Computed values

K3SbS4 (space group Cmc21) by HSE06+D3 → calculated electronic band gap 3.51 eV
Co3O4 (space group Fd-3m) by PBE0 → calculated electronic band gap 4.23 eV
calcium magnesium orthosilicate olivine by vdW-DF-cx → calculated electronic band gap 4.80 eV
orthorhombic zinc germanium nitride by HSEsol → calculated electronic band gap 3.38 eV [measured: band gap = 3.2 eV]
chalcocyanite (copper sulfate) by revTPSS → calculated electronic band gap 0.69 eV
Cs$_{3}$Bi$_{2}$I$_{6}$Cl$_{3}$ (space group P-3m1) by HSE06 → calculated electronic band gap 2.86 eV [measured: band gap = 2.07 eV]
Eu9MgB20O41S2 (space group P63/m) by GGA-PBE → calculated electronic band gap 0.00 eV
nickel tungstate (NiWO$_{4}$) (space group P2/c) by BEEF-vdW → calculated electronic band gap 1.31 eV [measured: band gap = 2.97 eV (wolframite)]
α-ThSi2-type lanthanum disilicide (space group I4$_{1}$/amd), geometry: r2SCAN by HSE06 → calculated electronic band gap 0.00 eV [measured: band gap = 0 eV (tetragonal, a metal, no gap)]
CdI2-type titanium dichloride by B3LYP (remark: it relaxed far from the starting structure) → calculated electronic band gap 3.03 eV
Ba2V4Te3O18 (space group C2/c), on the r2SCAN structure by r2SCAN with spin-orbit coupling → calculated electronic band gap 3.19 eV
K3Nb2AsSe11 (space group Cc) by HSEsol → calculated electronic band gap 1.93 eV
RbInS$_{2}$ (space group C2/c) by r2SCAN0 → calculated electronic band gap 4.27 eV
K2CuGa3Se6 (space group C2/c) by B3LYP → calculated electronic band gap 2.36 eV
Cs$_{2}$SnP$_{2}$Se$_{6}$ (space group P2$_{1}$/c) by vdW-DF3-opt2 → calculated electronic band gap 1.58 eV [measured: band gap = 2.06 eV (monoclinic)]
rocksalt europium monoxide, geometry: r2SCAN by HISS → calculated electronic band gap 0.54 eV [measured: band gap = 1.12 eV]